Compound	Space group	System	expt.	Theory	Remark	Result
P	Cmce	neutral P vacancy, 24-atom cell, from the pure elements	-	PBE+D3(BJ)	-	formation energy E_f 1.68 eV
WS2	-	sheet	-	hybrid DFT (HSE06)	-	calculated band gap 2.30 eV
CuAu-type InGaAs2	-	neutral gallium on the arsenic site, 32-atom cell, μ_i = μ_i(pure element)	-	DFT (PBEsol)	-	formation energy E_f 1.80 eV
zinc-blende GaBi	F-43m	neutral Ga-on-Bi antisite, 32-atom cell	-	DFT (PBE)	doubtful	DOS within ~0.4 eV of E_F 0.236 states/eV per atom
alpha-germanium selenide	-	ultrathin sheet, 2L	GeSe (Pnma): electron affinity 4.27 eV (ionisation energy less the band gap)	rev-vdW-DF2	-	electron affinity χ 3.70 eV
Ge3Si5	Cm, #8	-	-	optB88-vdW	-	calculated maximum gap around the Fermi energy 0.633 eV; calculated energy gap between occupied and unoccupied states 0.633 eV
germanium	-	-	longitudinal speed of sound 5400 m/s, transverse speed of sound 3.1 km/s (293 K), Debye temperature 370 K (diamond)	SevenNet-0 (machine-learned potential)	-	aggregate compressional wave velocity V_P 3.395 km/s; S-wave velocity of the polycrystalline material 1.504 km/s; θ_D from the mean sound velocity 175.8 K
(1 1 0) aluminum antimonide surface	-	13.2-Å-thick slab	-	LAK	doubtful: it includes the strain energy of another functional's geometry	surface energy 0.68 J/m^2
Ga5P2As2Sb	R3m, #160	-	-	DFT (PBE)	without LO-TO splitting	highest Γ-point phonon frequency 342 cm^-1
h-scandium nitride	-	-	ScN (Fm-3m): density 4.298 g/cm³ (X-ray)	DFT (PBEsol)	-	a 3.691 Å; c 4.451 Å; density ρ 3.729 g cm⁻³; average nearest-neighbor distance 2.131 Å; minimum distance between any two atoms 2.131 Å
(1 0 0) TiSi2-type titanium digermanide surface	-	6.3-Å-thick slab	-	optB88-vdW	doubtful: it includes the strain energy of another functional's geometry	surface energy 1.51 J/m^2
(1 0 0) SnSiO4 surface	P-42_1m, #113	9.1-Å-thick slab	-	DFT (PBEsol)	-	calculated smallest direct gap 1.874 eV